weberite-type La$_{3}$TaO$_{7}$ (uniaxial strain ε = +0.5% along [100]) was studied in PBEsol, where its strain-induced change in total energy equals 0.200 meV/atom and its axial stress under uniaxial loading (tensile positive) equals 0.880 GPa. Within r2SCAN, TiO$_{2}$ in Pna2$_{1}$ (uniaxial strain ε = +1% along [010]) is found to have a volume per atom of 24.2 Å³ per atom. When unstrained TiO2 (P42/mnm) is measured, the volume is 10.41 Å³/atom (diffraction). Within r2SCAN, Al4AsS3 in I4/mmm (+1.2% uniaxial strain along [001]) is found to have an average lateral strain of -0.308 %. Mg$_{2}$Cd$_{2}$SSe$_{3}$ in P3m1 was studied in HISS (remark: without LO-TO splitting), where its highest Γ-point phonon frequency equals 363 cm-1. RbInSbH in P3m1 was studied in r2SCAN+D3(BJ), where its enthalpy of formation equals -0.41 eV atom⁻¹. Cd$_{4}$SeTe$_{3}$ in Cmmm was studied in r2SCAN+SOC, where its electronic DOS in a window of about ±0.2 eV centered on the Fermi energy equals 0.349 states/eV per atom. Within SOGGA11, TaAs in I41md (+0.5% uniaxial strain along [001]) is found to have a min. optical phonon freq. at Γ (imag. as negative) of 115.4 cm-1. Ba$_{2}$GaAl$_{7}$ in P$\bar{4}$m2 was studied in HSE06, where its theoretical electronic band gap equals 0.00 eV. Within r2SCAN, WP$_{2}$ in C2/m is found to have a volume per atom of 14.7 Å³ per atom. When it is measured, the volume is 14.60 Å³/atom (diffraction). Within rev-vdW-DF2, Ti$_{2}$ZnGa$_{3}$ in R$\bar{3}$m is found to have a theoretical electronic band gap of 0.00 eV. Cu$_{2}$ZnI$_{4}$ in P$\bar{4}$2m was studied in AM05, where its theoretical minimum direct energy gap equals 1.604 eV. In the lab, Cu2ZnI4 (I-42m) shows a band gap of 3.1 eV (film, optical absorption). NbMoN$_{2}$ in Pmc2$_{1}$ was studied in SevenNet-0 (machine-learned potential), where its min. optical phonon freq. at Γ (imag. as negative) equals 110.6 cm-1. Within r2SCAN, Cr$_{2}$Pt$_{4}$NiPd in I4/mmm is found to have an enthalpy of formation of -0.27 eV atom⁻¹. RhAl$_{3}$ in Pm$\bar{3}$n was studied in r2SCAN, where its Poisson's ratio ν$_{H}$ in the Hill approximation equals 0.233, its polycrystalline P-wave velocity equals 7.308 km s⁻¹, its shear sound speed (polycrystalline) equals 4.312 km s⁻¹ and its Θ$_{D}$ (elastic) equals 584.3 K. ScFeGa$_{5}$ in P4/mmm was studied in HSE06, where its volume per atom equals 15.9 Å³ per atom. LuVO$_{4}$ in Cmcm was studied in GAM, where its mean electronic dielectric constant ε$_{∞}$ equals 3.835 and its static refractive index n(0) averaged over directions equals 1.958. Within PBEsol, TaVN2 in P321 is found to have an electronic DOS in a window of about ±0.4 eV centered on the Fermi energy of 0.285 states/eV per atom, a Hill shear modulus of 180.2 GPa, a VRH Young's modulus of 454.2 GPa, an elastic constant C$_{11}$ of 533.9 GPa, an elastic constant C$_{12}$ of 236.0 GPa and an elastic constant C$_{13}$ of 156.7 GPa. AuInAt$_{4}$ in I$\bar{4}$ was studied in HSE06 (remark: doubtful: it includes the strain energy of another functional's geometry), where its enthalpy of formation equals -0.69 eV atom⁻¹. Within HSE06, Ni2Ge in P63/mmc (-1% biaxial strain in the (0001) plane) is found to have a theoretical electronic band gap of 0.00 eV. Within WC, Cu$_{2}$Ge in Fm$\bar{3}$m is found to have a volume per atom of 14.8 Å³ per atom. Within r2SCAN, MoSTe in F$\bar{4}$3m (remark: without LO-TO splitting) is found to have a highest Γ-point phonon frequency of 428 cm-1. LaAlTa2O8 in Imm2 was studied in PBEsol, where its min. optical phonon freq. at Γ (imag. as negative) equals 36.26 cm-1, its mean electronic dielectric constant ε$_{∞}$ equals 4.808 and its static refractive index n(0) averaged over directions equals 2.193. Within rev-vdW-DF2, ZrNb$_{3}$S$_{8}$ in P$\bar{3}$m1 is found to have an electronic DOS in a window of about ±0.4 eV centered on the Fermi energy of 0.522 states/eV per atom. La$_{2}$TaNb$_{3}$Co$_{4}$ in C222 was studied in PBEsol, where its electronic DOS in a window of about ±0.2 eV centered on the Fermi energy equals 0.650 states/eV per atom, its Hill shear modulus equals 49.72 GPa, its VRH Young's modulus equals 131.8 GPa, its Poisson's ratio ν$_{H}$ in the Hill approximation equals 0.325, its polycrystalline P-wave velocity equals 4.645 km s⁻¹ and its shear sound speed (polycrystalline) equals 2.365 km s⁻¹.